2H-tungsten diselenide, +2% [1$\bar{1}$00] uniaxial strain by PBE+D3(BJ) → hole eff. mass (directional harmonic avg.) 0.783 m_0, energy relative to the unstrained structure 4.490 meV atom⁻¹, applied uniaxial stress (σ > 0 for tension) 3.623 GPa; vs measured: WSe2 (single layer, P63/mmc): hole mass = 0.54 m_e (monolayer, film, ARPES)
HfTiSi$_{2}$O$_{8}$ (No. 119) by GGA-PBEsol → hole eff. mass (directional harmonic avg.) 2.101 m_0
LuGa$_{2}$AlSe$_{6}$ (No. 146) by r²SCAN → hole eff. mass (directional harmonic avg.) 0.795 m_0
Li$_{2}$TaNbO$_{6}$ (No. 146), (0001) plane strained biaxially by -1% by GGA-PBEsol → hole eff. mass (directional harmonic avg.) 1.742 m_0, energy relative to the unstrained structure 2.615 meV atom⁻¹, average of the two in-plane principal stresses (tension taken as positive) -3.378 GPa
Sc$_{2}$GaAlO$_{6}$ (No. 187) by GGA-PBEsol → hole eff. mass (directional harmonic avg.) 1.128 m_0, Voigt–Reuss–Hill shear modulus 94.74 GPa, Hill Young's modulus E$_{H}$ 245.6 GPa, elastic stiffness coefficient c$_{11}$ 316.0 GPa, elastic stiffness coefficient c$_{12}$ 151.3 GPa
lithium tellurite (Li$_{2}$TeO$_{3}$) (No. 9), (100) plane strained biaxially by +1% by mBJ (remark: doubtful) → hole eff. mass (directional harmonic avg.) 2.453 m_0
hafnium germanate (HfGeO$_{4}$) (No. 65) by GGA-PBE → hole eff. mass (directional harmonic avg.) 1.728 m_0, Voigt–Reuss–Hill shear modulus 110.2 GPa, Hill Young's modulus E$_{H}$ 281.0 GPa, ν$_{H}$ 0.274, v$_{L}$ (polycrystal) 6.768 km s⁻¹
GeSi2N4 (Pm), -3% uniaxial strain along [001] by GFN1-xTB (tight binding) → hole eff. mass (directional harmonic avg.) 1.937 m_0, energy relative to the unstrained structure 6.253 meV atom⁻¹, applied uniaxial stress (σ > 0 for tension) -5.425 GPa
Sn$_{3}$SiC$_{4}$ (No. 215) by GGA-PBE → hole eff. mass (directional harmonic avg.) 0.488 m_0
SrBaZr$_{2}$O$_{6}$ (No. 38) by PBEsol+U (remark: doubtful) → hole eff. mass (directional harmonic avg.) 1.303 m_0
hexagonal boron nitride, +2% [1$\bar{1}$00] uniaxial strain by r2SCAN+rVV10 (remark: doubtful) → hole eff. mass (directional harmonic avg.) 1.001 m_0
InGaAlN$_{3}$ (No. 156) by SCAN → hole eff. mass (directional harmonic avg.) 0.697 m_0
Ga$_{5}$AlP$_{6}$ (No. 8), (001) plane strained biaxially by -1% by GGA-PBE → hole eff. mass (directional harmonic avg.) 0.244 m_0
NaSbOSe (R3m) by PBE+U → hole eff. mass (directional harmonic avg.) 1.029 m_0
Ca$_{4}$PSbO (No. 107), (001) plane strained biaxially by +1.6% by LDA → hole eff. mass (directional harmonic avg.) 0.321 m_0
hexagonal WO3 (P6/mmm), at 1.5 GPa by r²SCAN → hole eff. mass (directional harmonic avg.) 1.860 m_0
Sc$_{3}$Al$_{2}$N$_{5}$ (No. 71), +1% (001) biaxial strain, out-of-plane dimension fixed by GGA-PBEsol → hole eff. mass (directional harmonic avg.) 0.391 m_0, energy relative to the unstrained structure 3.331 meV atom⁻¹, average of the two in-plane principal stresses (tension taken as positive) 5.367 GPa
Ga4PAs3 (Amm2) by MS2 → hole eff. mass (directional harmonic avg.) 0.128 m_0
Li$_{2}$Cu$_{2}$NCl (No. 71) by GGA-PBE → hole eff. mass (directional harmonic avg.) 1.477 m_0
In5P4As (R3m) by r²SCAN → hole eff. mass (directional harmonic avg.) 0.152 m_0
trigonal selenium (No. 154) by r2SCAN+D3(BJ) (remark: doubtful) → hole eff. mass (directional harmonic avg.) 0.362 m_0; vs measured: hole mass = 1.4 m_e (trigonal, density-of-states)
HfSiC$_{2}$ (No. 186) by GGA-PBEsol → hole eff. mass (directional harmonic avg.) 0.382 m_0, Voigt–Reuss–Hill shear modulus 56.28 GPa, Hill Young's modulus E$_{H}$ 152.4 GPa, elastic stiffness coefficient c$_{11}$ 291.5 GPa, elastic stiffness coefficient c$_{12}$ 101.9 GPa
WMoS$_{3}$Se (No. 156), under uniaxial strain of +3% in the [1$\bar{1}$00] direction, other dimensions fixed by PBE+D3(BJ) → hole eff. mass (directional harmonic avg.) 0.734 m_0, energy relative to the unstrained structure 10.61 meV atom⁻¹, applied uniaxial stress (σ > 0 for tension) 6.271 GPa
AgBiCl4, sheet, +4% uniaxial strain along a shortest lattice vector by GGA-PBE (remark: doubtful) → hole eff. mass (directional harmonic avg.) 1.682 m_0